SnGe2SiO8 [Cmmm] / rigid-ion Morse (force field) (remark: without LO-TO splitting) / highest zone-center phonon frequency: 969 cm-1
TaWTi2C4 [C2/m] / DFT (PBEsol) (remark: without LO-TO splitting) / highest zone-center phonon frequency: 718 cm-1
Li3AuCl4 [R3m, No. 160] / PET-MAD-S 1.6+D3(BJ) (machine-learned potential) (remark: without LO-TO splitting) / highest zone-center phonon frequency: 447 cm-1
WTiCo8Al2 [P3m1] / PET-OMat-S (machine-learned potential) (remark: without LO-TO splitting) / highest zone-center phonon frequency: 396 cm-1
Rh2Mg2Sn [P-3m1, No. 164] / PET-OMAD-S (machine-learned potential) (remark: without LO-TO splitting) / highest zone-center phonon frequency: 304 cm-1
Mn2NiSn [P4/mmm] / DFT (PBEsol) (remark: without LO-TO splitting) / highest zone-center phonon frequency: 273 cm-1
Pt5Ni4Ag [P4/mmm, No. 123] / EAM (force field) (remark: without LO-TO splitting) / highest zone-center phonon frequency: 244 cm-1
CS2 [P42/mnm], at 1 GPa / rVV10 (remark: without LO-TO splitting) / highest zone-center phonon frequency: 1478 cm-1; vs observed: CS2 (Cmce) at ambient pressure: highest zone-centre phonon = 1530 cm⁻¹ (ATR infrared)
AgMg5 [I4/mcm] / DFT (PBEsol) (remark: without LO-TO splitting) / highest zone-center phonon frequency: 287 cm-1
Ti2N2BrI [Pmm2, No. 25] / PET-OMAD-S+D3(BJ) (machine-learned potential) (remark: without LO-TO splitting) / highest zone-center phonon frequency: 631 cm-1
SrCu2BiF8 [P-1] / SevenNet-l3i5 (machine-learned potential) (remark: without LO-TO splitting) / highest zone-center phonon frequency: 390 cm-1
Fe5MnNi6 [Immm] / SevenNet-l3i5 (machine-learned potential) (remark: without LO-TO splitting) / highest zone-center phonon frequency: 273 cm-1
Zr4Pt7Ge6 [Im-3m] / PET-OMAD-S (machine-learned potential) (remark: without LO-TO splitting) / highest zone-center phonon frequency: 247 cm-1
Ta2NbMo5 [I4/mmm] / hybrid DFT (HSE06) (remark: without LO-TO splitting) / highest zone-center phonon frequency: 275 cm-1
HfZrO2Se2 [Pmm2], at 6 GPa / DFT (PBEsol) (remark: without LO-TO splitting) / highest zone-center phonon frequency: 544 cm-1
PdCuIn [P-6m2, No. 187] / PET-OMat-S (machine-learned potential) (remark: without LO-TO splitting) / highest zone-center phonon frequency: 205 cm-1
AuAlSiO4 [I-4, No. 82] / DFT (LDA) (remark: without LO-TO splitting) / highest zone-center phonon frequency: 969 cm-1
LiIn5S4Se4 [P-42m] / SevenNet-0 (machine-learned potential) (remark: without LO-TO splitting) / highest zone-center phonon frequency: 324 cm-1
MgPbHg2Te4 [I-42m, No. 121] / PET-MAD-S 1.6+D3(BJ) (machine-learned potential) (remark: without LO-TO splitting) / highest zone-center phonon frequency: 249 cm-1
MnGe4S5 [I4, No. 79] / DFT (r2SCAN) (remark: not the ground state; without LO-TO splitting) / highest zone-center phonon frequency: 264 cm-1
B1 niobium(IV) carbide / DFT (r2SCAN) (remark: doubtful; without LO-TO splitting) / highest zone-center phonon frequency: 511 cm-1; vs observed: zone-centre TO phonon = 17 THz, or 567 cm⁻¹ (zone-centre optical mode, TO and LO not distinguished)
CuPt-ordered Ga2PAs [R3m], at 2 GPa / GFN1-xTB (tight binding) (remark: without LO-TO splitting) / highest zone-center phonon frequency: 319 cm-1
Na2CaGe [Fm-3m, No. 225] / PET-OMAD-S (machine-learned potential) (remark: without LO-TO splitting) / highest zone-center phonon frequency: 199 cm-1
trigonal potassium fluorogermanate / DFT (PBEsol) (remark: without LO-TO splitting) / highest zone-center phonon frequency: 583 cm-1; vs observed: highest zone-centre phonon = 630 cm⁻¹ (powder, Raman)